selenium dioxide (Pmc21), +2% equibiaxial strain in (001); PBE+D3(BJ); longest Se–neighbour distance in the first coordination sphere: 1.846 angstrom; ε⊥ (normal to the (001) plane): -2.076 %
WMoSe2Te2 (P-6m2); optB88-vdW; computed bandgap energy: 0.59 eV
zincblende titanium carbide (F-43m); PBE; V/N: 13.2 Å³/atom [measured: TiC (Fm-3m): volume = 10.13 Å³/atom (diffraction)]
PbSiN2 (P3m1), +1% equibiaxial strain in (0001); LDA (remark: doubtful); electron band mass: 0.63 m₀
sodium sulfate-V; HSE06@PBE; computed bandgap energy: 7.16 eV
vanadium diselenide, two-dimensional structure; r2SCAN (remark: doubtful); total magnetic moment per atom: 0.36 μB/atom
ZnCd3Se4 (I-42m); LDA; computed bandgap energy: 0.51 eV
Ir2PtNiSi4 (Pm); PBEsol; heat of formation: -0.72 eV per atom
Li2Be2CTe (P4mm), at 10 GPa; PW91; density of states within about 0.2 eV of the Fermi energy: 0.172 states/eV per atom
Pb2SnTiO6 (P4/mmm); revPBE; computed bandgap energy: 1.88 eV
TaNbC2 (P-6m2); rSCAN; density of states within about 0.2 eV of the Fermi energy: 0.424 states/eV per atom; avg. Fermi velocity vF: 6.285 10⁵ m/s
In2GaSb3 (P3m1); PET-OMat-S (machine-learned potential); isotropic shear modulus μ (Hill approximation): 18.78 GPa; VRH Young's modulus: 48.29 GPa; elastic tensor component C11: 66.20 GPa; elastic tensor component C12: 25.62 GPa; elastic tensor component C13: 20.00 GPa; elastic tensor component C33: 74.39 GPa
MgCdO2 (R-3m); LAK; computed bandgap energy: 2.23 eV
NaLiB2O4 (I-4), at 3 GPa; PBE; cell length a: 4.453 angstrom; c lattice constant: 19.28 angstrom; crystallographic density Dx: 3.011 g cm⁻³; avg. NN distance rNN: 1.648 angstrom; shortest Na nearest-neighbour distance: 2.168 angstrom; longest Na–neighbour distance in the first coordination sphere: 2.192 angstrom
Ba2ZrPbO6 (Fm-3m); PBEsol (remark: doubtful); directionally averaged hole effective mass (harmonic mean): 1.279 m₀
WMoS2Se2 (P-6m2), +2% axial strain along [1-100] at fixed cross-section; GFN1-xTB (tight binding) (remark: without LO-TO splitting); highest Γ-point phonon frequency: 429 1/cm
Ga3AlAs4 (P-4m2); GFN1-xTB (tight binding); isotropic shear modulus μ (Hill approximation): 25.85 GPa; VRH Young's modulus: 66.27 GPa; isotropic Poisson ratio (VRH): 0.282; empirical-model Hv: 3.903 GPa; longitudinal sound speed in the polycrystalline material: 4.231 km s⁻¹; polycrystalline shear wave velocity: 2.332 km s⁻¹
half-Heusler hafnium nickel tin; PET-MAD-S 1.6 (machine-learned potential); lowest ω_opt(Γ) (< 0 if imaginary): 169.4 1/cm
TiMoS4 (P-6m2), external pressure of 6 GPa; rev-vdW-DF2; cell length a: 3.184 angstrom; c lattice constant: 11.42 angstrom; crystallographic density Dx: 4.505 g cm⁻³; avg. NN distance rNN: 2.395 angstrom
Ta2CSi (Pmc21); PET-OMAD-S (machine-learned potential) (remark: doubtful: it relaxed to a cell whose proportions differ from the given one's by over 8%; without LO-TO splitting); highest Γ-point phonon frequency: 682 1/cm
half-Heusler ZrNiGe (F-43m); PBE; V/N: 17.2 Å³/atom
SrRu2HfO6 (Fm-3m); TPSS; computed bandgap energy: 0.00 eV
CaMg2As2 (P-3m1); WC; computed bandgap energy: 1.16 eV
InGaAlSb3 (P63mc); LDA (remark: doubtful: it includes the strain energy of another functional's geometry); heat of formation: -0.09 eV per atom
CaMg2Bi2 (P-3m1), +1% equibiaxial strain in (0001); r2SCAN; directionally averaged hole effective mass (harmonic mean): 0.148 m₀; average in-plane stress (tensile positive): 0.875 GPa; E_strain: 1.645 meV atom⁻¹ [measured: unstrained CaMg2Bi2 (P-3m1): hole mass = 0.46 m_e (single crystal, density-of-states mass from room-temperature Seebeck and Hall data)]
HfVO4 (Pc), -3% equibiaxial strain in (001); PBEsol; total magnetic moment per atom: 0.17 μB/atom
TaNbCo4 (F-43m), +2% uniaxial strain along [001]; LDA; density of states within about 0.2 eV of the Fermi energy: 1.558 states/eV per atom; largest on-site spin moment: 0.000 μ_B
NaSn3 (Pm-3m); PET-MAD-S 1.6 (machine-learned potential); heat of formation: -0.07 eV per atom
InAlO3 (R32), biaxially strained by -3.6% in the (10-10) plane, cell otherwise fixed; HSE06@PBE; computed bandgap energy: 4.44 eV
α-gallium oxide (R-3c); LDA; V/N: 9.6 Å³/atom [measured: Ga2O3 (C2/m): volume = 10.44 Å³/atom (273 K, diffraction)]
BaCo2CN (Fmmm), -1.5% equibiaxial strain in (001); PBEsol; longest Ba–neighbour distance in the first coordination sphere: 3.267 angstrom; ε⊥ (normal to the (001) plane): 1.075 %
Ga2TeSe, sheet, +1.5% uniaxial strain along a shortest lattice vector; PBEsol; computed lowest direct band-gap energy E_dir: 1.103 eV